orthorhombic TaSc2N3O (Immm, #71) by HSE → lowest optical phonon at the zone centre (negative if imaginary) -292.7 cm⁻¹
orthorhombic Ni3CuRh6Ru6 (Fmm2, #42) by GGA-PBEsol → volume 12.8 Å³/atom
Lu3ScGe4 (Cm), -2% biaxial strain in the (010) plane by MACE-MPA-0 (machine-learned potential) → volume 20.5 Å³/atom
trigonal GaFe2 (P-3m1, #164) by HSE → formation energy -0.13 eV/atom
orthorhombic IrZrSi (Pnma, #62), lattice parameters set to NbIrSi values by r²SCAN → mean distance to the nearest neighbour 2.492 Å, mean distance from the Zr site to its 15 nearest neighbours 2.962 Å
cubic ZrBaO3 (Pm-3m, #221), lattice parameters set to BaNpO3 values by SevenNet-l3i5 (machine-learned potential) → shear modulus (Hill average) 64.98 GPa, Young's modulus (Hill average) 157.9 GPa, elastic constant C11 170.0 GPa, elastic constant C12 53.59 GPa, elastic constant C44 69.94 GPa, Poisson's ratio (Hill average) 0.215 [experimental value: unstrained ZrBaO3 (Pm-3m): Young's modulus 240.5 GPa (polycrystal, 96% dense, 298 K), Poisson's ratio 0.237 (polycrystal, 96% dense, 298 K); unstrained ZrBaO3 (cubic perovskite, Pm-3m): shear modulus 103 GPa]
orthorhombic ZnGeN2 (Pna2_1, #33), ε_[001] = +1%, uniaxial by r²SCAN → calculated band gap 2.19 eV [experimental value: unstrained ZnGeN2 (Pna21): band gap 3.2 eV (powder, diffuse reflectance at room temperature)]
trigonal Li2Mg2Sr3As4 (P-3m1, #164) by r2SCAN+rVV10 → electron effective mass 0.40 m_e
YScCS (P63mc) by GGA-PBEsol → density of states within about 0.2 eV of the Fermi level 0.064 states/eV per atom, shear modulus (Hill average) 83.08 GPa, Young's modulus (Hill average) 203.1 GPa, elastic constant C11 224.8 GPa, elastic constant C12 72.43 GPa, elastic constant C13 61.59 GPa
orthorhombic AgNpCsS3 (Cmcm, #63), +2.4% (001) biaxial strain by r²SCAN → magnetic moment 0.50 μB/atom
triclinic C10H12P2O4 (P-1, #2) by HSEsol → calculated smallest direct gap 4.713 eV
monoclinic ordered In0.8Al0.2As (Cm, #8) by HSE → volume 27.2 Å³/atom
CrOCl, 2D form, uniaxially strained in-plane by +1%, normal to a shortest lattice vector by r²SCAN → lattice constant a 3.185 Å, lattice constant b 3.907 Å, mean distance to the nearest neighbour 2.107 Å, height between the outermost atoms 5.063 Å, shortest distance from Cl to its first shell of neighbours 2.325 Å, longest distance from Cl to its first shell of neighbours 2.325 Å
tetragonal HgRuBa2N (P4/mmm, #123) by SevenNet-0 (machine-learned potential) → formation energy -0.37 eV/atom
rhombohedral In2B3NSb4 (R3m, #160) by r²SCAN → density 6.148 g/cm³, mean distance to the nearest neighbour 2.322 Å, lattice constant a 3.316 Å, lattice constant c 64.94 Å, mean distance from the B site to its first shell of neighbours 2.063 Å
trigonal Sn2BaTe3 (P-3m1, #164), 17% unlike-species pairs, P3m1 ordering by LDA (remark: doubtful: it includes the strain energy of another functional's geometry) → formation energy -0.78 eV/atom